Computed values

| formula | symmetry | system | functional | result | lab value |
|---|---|---|---|---|---|
| ZrNb2H4 | Fd-3m | - | r2SCAN meta-GGA | V/N 10 Å³/atom | - |
| SnMo$_{3}$V$_{3}$Si | R3, no. 146 | - | DFT (PBE) | V/N 15 Å³/atom | - |
| CuBi$_{2}$O$_{4}$ | I4cm, no. 108 | - | r2SCAN meta-GGA | V/N 16 Å³/atom | CuBi2O4 (P4/ncc): volume = 14.96 Å³/atom (75 K, diffraction) |
| ThCaB$_{2}$N$_{4}$ | R32, no. 155 | - | r2SCAN+rVV10 | formation enthalpy -1.6 eV/atom | - |
| ordered Mg$_{0.5}$Hg$_{0.5}$Br | P-3m1, no. 164 | - | r2SCAN+rVV10 | magnetic moment 0.0 μB per atom | - |
| Li$_{3}$TeI | R3m, no. 160 | - | DFT (PBE) | density 3.31 g/cm³; energy above the lowest-energy combination of other phases 28 meV per atom; cohesive energy E$_{c}$ 2.81 eV/atom | - |
| TcKF$_{6}$ | R-3, no. 148 | kelvin: 600 | PBEsol+DMFT on the frontier bands at 600 K, paramagnetic | PM-phase bandgap E$_{g}$ with the frontier bands treated in DMFT 5.6 eV; persistent local magnetic moment along one axis in the paramagnetic state (frontier-band DMFT) 2 μB; instantaneous local magnetic moment along one axis from DMFT on the frontier bands 2 μB | - |
| FeOF | P-6m2, no. 187 | - | r2SCAN+U | max. atomic moment 3.84 μB; magnetization 0.00 T; energy advantage of parallel spin alignment over the best alternative arrangement -269 meV per magnetic atom | FeOF (tetragonal, P42/mnm): ordered moment = 4.8 μB (for Fe, neutron diffraction) |
| Sr$_{12}$O$_{26}$ | P-1, no. 2 | - | r2SCAN meta-GGA | V/N 15 Å³/atom | - |
| MnKF$_{4}$ | P-1, no. 2 | - | DFT (PBE) | max. atomic moment 3.12 μB; magnetization 0.44 T; energy advantage of parallel spin alignment over the best alternative arrangement 8 meV per magnetic atom | MnKF4 (phase not stated): ordered moment = 2.83 μB (for Mn, 1.5 K, neutron powder diffraction) |
| OsMgGe2 | Cmcm | - | r2SCAN, harmonic | r2SCAN-calculated lowest optical vibrational frequency at Γ (minus sign for imaginary modes) 110 1/cm; r2SCAN maximum zone-center phonon frequency without the nonanalytic correction 315 1/cm; DFT (r2SCAN) frequency of the lowest-lying period-doubling lattice mode (imaginary taken as negative) 64 1/cm; r2SCAN most negative phonon frequency (0 if no imaginary modes) 0 1/cm; maximum phonon frequency (r2SCAN) 339 1/cm; r²SCAN mean phonon frequency 187 1/cm | - |
| LiOH·H$_{2}$O | Cmc2$_{1}$, no. 36 | - | r2SCAN+D4 | formation enthalpy -1.3 eV/atom | LiOH(H2O) (C2/m): formation enthalpy = -188.77 kcal/mol, or -1.3643 eV/atom (single crystal, 298 K) |